Simulation summary

V3FeCoPd2Zn (P4mm); DFT-r2SCAN; calculated density 8.58 g/cc; energy relative to competing phases 81 meV/atom; E_coh 4.35 eV atom⁻¹; density of states at the Fermi level 0.56 per eV per atom
Be₂Co₂Sm (103) surface (#139); DFT-r2SCAN; surface energy γ 1.61 J m-2
SnCr₅ (#12); DFT-r2SCAN; heat of formation 0.11 eV atom⁻¹
Ti₃ScN₅ (#36); DFT-r2SCAN; volume per atom 10.5 A^3/atom
copper pyroarsenate (Cu₂As₂O₇) (#43); DFT-HSE06; average altermagnetic splitting ⟨ΔE⟩ from HSE06 0.019 eV
antimony arsenide (SbAs) (#10); DFT-r2SCAN; computed bandgap energy 0.00 eV; vs expt.: SbAs (R3m): band gap 0 eV (metallic, no gap)
CuBaLiGeSe₄ (001) surface (#82); r2SCAN+rVV10; surface energy γ 0.52 J m-2
ferroferric oxide (Fe₃O₄) (#40); r2SCAN+U; heat of formation -1.61 eV atom⁻¹; vs expt.: Fe3O4 (Fd-3m): formation enthalpy -1116.7 kJ/mol (298 K)
RuSbTe₄ (#194); r2SCAN+rVV10; heat of formation -0.01 eV atom⁻¹
V₆P₄O₁₉H₃F (#1); r2SCAN+U; heat of formation -2.40 eV atom⁻¹
SnGaSbSe₅ (#11); r2SCAN+rVV10; calculated density 5.50 g/cc; energy relative to competing phases 14 meV/atom; E_coh 3.31 eV atom⁻¹
HfMgBi₂O₈ (#44); r2SCAN+rVV10; heat of formation -2.00 eV atom⁻¹
HfNi₂O₄ (#129); r2SCAN+U; heat of formation -2.13 eV atom⁻¹
ordered V₃As₀.₅P₀.₅ (#200); DFT-r2SCAN; calculated density 6.78 g/cc; energy relative to competing phases 14 meV/atom; E_coh 4.90 eV atom⁻¹; density of states at the Fermi level 0.39 per eV per atom
Fe₄Ge₃ (#115); DFT-r2SCAN (remark: the magnetic order is undecided); maximum local magnetic moment 2.80 μB; saturation magnetisation μ_0M_s 1.21 T; absolute spin polarisation at the Fermi level 3 %; energy of the lowest non-ferromagnetic order relative to the ferromagnetic state 0.0 meV per magnetic atom
Cu₂PtCo₂ (#123); r2SCAN+DMFT at 600 K with a fixed double counting, paramagnetic; energy gap from paramagnetic DMFT 0.0 eV
La2O3 (R32); DFT-r2SCAN; calculated density 6.04 g/cc; E_coh 6.80 eV atom⁻¹; vs expt.: La2O3 (P-3m1): cohesive energy 7.0141 eV per atom (0 K); La2O3 (hexagonal, P-3m1): density 6.51 g/cm³ (X-ray)
GaSr₃O₂ (#107); DFT-r2SCAN; heat of formation -2.08 eV atom⁻¹
Al₇Co₂Fe₅ (#12); DFT-r2SCAN; heat of formation -0.30 eV atom⁻¹
PdFeBi₂O₆ (#1); r2SCAN+U+rVV10; heat of formation -1.26 eV atom⁻¹
WBa₂PN₅ (#160); DFT-r2SCAN; calculated density 5.92 g/cc; energy relative to competing phases 162 meV/atom; E_coh 5.23 eV atom⁻¹
Cu₆BiCs₄SbF₂₂ (#8), transition: either; HSE06 fit to orders; Curie–Weiss temperature ΘCW from a spin-model fit to HSE06 energies of magnetic orders -102 K
Si₃O₄ (#2); DFT-r2SCAN; volume per atom 16.3 A^3/atom
FeNaS₂ (#122); DFT-HSE06; computed bandgap energy 2.48 eV